formula  space group  system  method  calculated smallest direct gap [eV]  experiment
rhombohedral CdCl$_{2}$  R$\bar{3}$m, No. 166  +2.4% strain along [11$\bar{2}$0], no Poisson relaxation  DFT (LDA)  3.184  unstrained CdCl2 (R-3m): band gap 6.4 eV (single crystal, near-normal-incidence reflectance)
tetragonal B$_{3}$N$_{2}$P  I$\bar{4}$m2, No. 119  biaxially strained by +2% in the (100) plane  DFT-PBE  1.435  -
half-Heusler TaFeSb  F$\bar{4}$3m, No. 216  -  GW (G0W0 from PBEsol)  1.167  -
cubic ScAuGe  F$\bar{4}$3m, No. 216  with the lattice vectors of ScAuSn  DFT-HSE06  0.491  -
HfGeO4  Cmmm  -  MS2  1.893  -
rock-salt PbSe  -  +3.6% strain along [001], no Poisson relaxation  GW (G0W0 from PBEsol)  0.677  unstrained PbSe (rocksalt, Fm-3m): smallest direct gap 0.29 eV (300 K)
tetragonal MgZn$_{2}$O$_{3}$  I$\bar{4}$m2, No. 119  +4.5% strain along [001], no Poisson relaxation  B3LYP  3.411  MgZn2O3 (alloy, P63mc): band gap 3.99 eV (film, optical transmission)
zinc-blende ZnSe  F-43m  -  PBE+D3  1.303  band gap 2.7 eV (zincblende, 298 K)
trigonal CaZn$_{2}$As$_{2}$  P$\bar{3}$m1, No. 164  -  DFT-PBEsol  0.437  -
trigonal Li$_{2}$ZrN$_{2}$  P$\bar{3}$m1, No. 164  -  GW (G0W0 from PBEsol)  3.361  -
CsHgF$_{3}$  Pm$\bar{3}$m  on the lattice of CsCdF3  HSE06@PBE  5.492  -
BPS4  I-4  -  DFT-PBEsol  2.285  BPS4 (alloy, Ibam): band gap 3.3 eV (UV-vis-NIR spectroscopy)
hexagonal BN  P$\bar{6}$m2, No. 187  -  LDA (VWN)  4.277  BN (hexagonal (layered), P63/mmc): smallest direct gap 6.42 eV (film, 300 K, photocurrent excitation spectroscopy)
wurtzite SiC  -  biaxially strained by -0.5% in the (10$\bar{1}$0) plane  HSE06@PBE  5.053  unstrained SiC (3C, F-43m): smallest direct gap 6.0 eV (298 K)
cooperite (PtS)  -  P = 10 GPa  GW (G0W0 from PBE)  0.701  PtS (P42/mmc) at ambient pressure: band gap 0.64 eV (thermal gap)
rock-salt BaS  Fm$\bar{3}$m, No. 225  biaxially strained by -1.5% in the (111) plane  PBE0  4.065  unstrained BaS (NaCl type, Fm-3m): smallest direct gap 3.94 eV (single crystal, 2 K, direct gap at X point)
PbMgSe2  R-3m  on the lattice of PbCdSe2  HSE06@PBE  1.328  -
trigonal BaMg$_{2}$Sb$_{2}$  P$\bar{3}$m1, No. 164  P = 4.5 GPa  AM05  1.493  -
trigonal SnO$_{2}$  P$\bar{3}$m1, No. 164  -  GW (G0W0 from PBE)  3.269  SnO2 (P42/mnm): band gap 3.5 eV (n-type electrode)
hexagonal diamond Si  P63/mmc  +1.5% shear strain between [1-100] and [11-20]  HSE06@PBE  1.610  unstrained Si (phase not stated): smallest direct gap 3.4 eV (4 K)
tetragonal AgGaS$_{2}$  I$\bar{4}$2d, No. 122  with the lattice vectors of AgGaSe$_{2}$  DFT-PBE  0.520  unstrained AgGaS2 (chalcopyrite, I-42d): band gap 2.55 eV
rhombohedral AlBNAs  R3m, No. 160  uniaxial [0001] strain of -1%  DFT-HSE06  1.596  -
sphalerite (ZnS)  -  uniaxial [111] strain of +0.5%  AM05  2.403  unstrained ZnS (cubic, F-43m): band gap 3.67 eV (298 K)
NaCl-type BaTe  -  biaxially strained by -2% in the (110) plane  PBE+D3(BJ)  1.829  -
B2NP  P3m1  at 1.5 GPa  GW (G0W0 from PBE)  1.973  -
cubic Au$_{2}$S  Pn$\bar{3}$m, No. 224  -  HSE06@PBE  2.696  -
antifluorite K$_{2}$Te  -  P = 3 GPa  HSE06@PBE  3.489  -
tetragonal BaSe$_{3}$  P$\bar{4}$2$_{1}$m, No. 113  -  GW (G0W0 from PBE)  1.966  smallest direct gap 1.7 eV (powder, optical absorption edge)
KLiTe  P4/nmm  at 1 GPa  GW (G0W0 from PBEsol)  4.001  -
TlYSe2  R-3m  -  HSE06@PBE  2.542  -
monoclinic GaAl$_{2}$PN$_{2}$  Cm, No. 8  -  DFT-PBE  0.315  -
B3 ZnO  -  biaxially strained by +1.5% in the (001) plane  DFT-HSE06  2.315  unstrained ZnO (zinc blende, F-43m): band gap 3.27 eV